Calculated properties

When tetragonal Ru$_{2}$PuCa$_{2}$ in I4/mmm is calculated with r2SCAN, the ΔH$_{f}$ is -0.06 eV per atom. When an orthorhombic Ni$_{7}$Ca$_{2}$P$_{4}$(010) slab in Pmn2$_{1}$ (NM calculation) is calculated with r2SCAN, the γ$_{surf}$ is 1.41 J/m^2. We ran r2SCAN on Ti3Al5 in P4/mmm (no spin) and found that its ΔH$_{f}$ is -0.40 eV per atom. When CaAg3In2 in C2/m is calculated with r2SCAN, the bulk modulus B$_{0}$ is 64 GPa. We ran HSE06 on monoclinic ZrAl$_{4}$O$_{8}$ in C2/m and found that its ΔH$_{f}$ is -3.19 eV per atom. When the (210) surface of La2ZrO5 in Pnma is calculated with r2SCAN+rVV10, the γ$_{surf}$ is 0.96 J/m^2. When a (121)-oriented surface of vysotskite (PdS) is calculated with r2SCAN+rVV10, the γ$_{surf}$ is 1.10 J/m^2. We ran r2SCAN+rVV10 on cubic Sc$_{4}$GeTe$_{3}$ in Pm-3m and found that its density is 5.49 g/cm³, its formation energy with respect to competing phases is 87 meV/atom, its E$_{coh}$ is 4.77 eV per atom and its density of states at the Fermi energy is 0.42 per eV per atom. When an Ag interstitial in rhombohedral In$_{4}$CdAs$_{4}$S in R3m is calculated with a hydrogen-like model (on r2SCAN+rVV10's band mass) (remark: a hydrogen-like estimate), the donor level below the CBM is 0.00 eV and the depth of the defect's deepest level from the nearer band edge is 0.00 eV. When a rhombohedral InCdAsTe(01-18) slab in R3m is calculated with r2SCAN+rVV10, the γ$_{surf}$ is 0.49 J/m^2. When Y3ONS2 in C2/m is calculated with HSE06, the ΔH$_{f}$ is -2.57 eV per atom. When tetragonal HgCu$_{2}$O$_{4}$ in I4$_{1}$/a is calculated with r2SCAN+rVV10, the shear modulus is 45 GPa and the elastic modulus (E) is 122 GPa. When tetragonal CuIr$_{3}$ in P4/mmm is calculated with r2SCAN, the volume per atom is 13.6 Å³/atom. We ran PBEsol on Zr4GaC3 in P63/mmc and found that its volume per atom is 14.7 Å³/atom. We ran r2SCAN+U+rVV10 on an orthorhombic W$_{2}$MgO$_{6}$(210) slab in Pmn2$_{1}$ and found that its ionisation energy is 5.82 eV. When cubic TlSr in Pm-3m is calculated with r2SCAN+rVV10, the density is 7.40 g/cm³ and the E$_{coh}$ is 2.68 eV per atom. When monoclinic Nb$_{2}$TiC$_{2}$ in C2/c is calculated with r2SCAN+rVV10, the magnetic moment is 0.00 μB per atom. We ran r2SCAN on trigonal Ge$_{2}$Te$_{3}$ in P-31m and found that its shear modulus is 10 GPa and its elastic modulus (E) is 26 GPa. When a monoclinic ZrHf$_{5}$N$_{3}$(310) slab in C2/m is calculated with r2SCAN, the γ$_{surf}$ is 2.53 J/m^2. In the lab, Pr3Si2S8Br (C2/c) shows a volume of 23.20 Å³/atom (diffraction). When monoclinic Pr$_{3}$Si$_{2}$S$_{8}$Br in C2/c is calculated with r2SCAN+rVV10, the volume per atom is 23.6 Å³/atom. When a trigonal Cd$_{4}$CaTe$_{5}$(11-21) slab in P3m1 is calculated with PBEsol, the γ$_{surf}$ is 0.27 J/m^2. When LiTlTe in P4/nmm is calculated with r2SCAN+rVV10, the volume per atom is 28.3 Å³/atom. When the (101) surface of Ti2GeSi3 in C2221 is calculated with r2SCAN, the E$_{vac}$ − E$_{F}$ is 4.30 eV. We ran the study of doping limits (r2SCAN, against HSE06's band edges) on cubic Zr$_{2}$Dy$_{2}$O$_{7}$ in Fd-3m and found that its n-type dopability limit below the conduction-band minimum (CBM) is 0.68 eV. We ran HSE06 on trigonal Zn$_{2}$SrP$_{2}$ in P-3m1 and found that its p-type Fermi surface complexity factor calculated with the HSE06 hybrid functional is 1.2, its m$_{h}$* in the lightest direction (HSE06) is 0.35 mₑ, its HSE06-calculated hole mass m$_{h}$ along the highest-mass direction is 0.70 mₑ, its smallest HSE06 direct gap between the top two valence bands near the band edge is 0.04 eV, its assured p-type complexity factor at the HSE06 level is 1.2 and its assured HSE06 hole DOS effective mass is 0.48 mₑ. We ran r2SCAN on orthorhombic Ta$_{2}$ZrC$_{2}$ in Immm and found that its shear modulus is 143 GPa and its elastic modulus (E) is 352 GPa. We ran r2SCAN+rVV10 on monoclinic YSb$_{3}$S$_{6}$ in P2$_{1}$/m and found that its ΔH$_{f}$ is -0.80 eV per atom. We ran r2SCAN+rVV10 on tetragonal SnCdCu$_{2}$Te$_{4}$ in I-42m and found that its electron effective mass is 0.18 mₑ. When Mn4Si7 (P-4c2) is measured, the density is 5.186 g/cm³ (tetragonal Mn4Si7 type). We ran r2SCAN on Mn4Si7 in P-4c2 and found that its density is 5.39 g/cm³, its formation energy with respect to competing phases is 18 meV/atom and its E$_{coh}$ is 4.39 eV per atom. We ran HSE06+D3 on orthorhombic InAsS$_{3}$ in Cmc2$_{1}$ and found that its theoretical bandgap is 1.39 eV. We ran r2SCAN on monoclinic CuGeSiP$_{3}$ in Cm and found that its volume per atom is 18.5 Å³/atom. When the (111) surface of UCrC2 in Pnma is calculated with r2SCAN, the E$_{vac}$ − E$_{F}$ is 3.54 eV.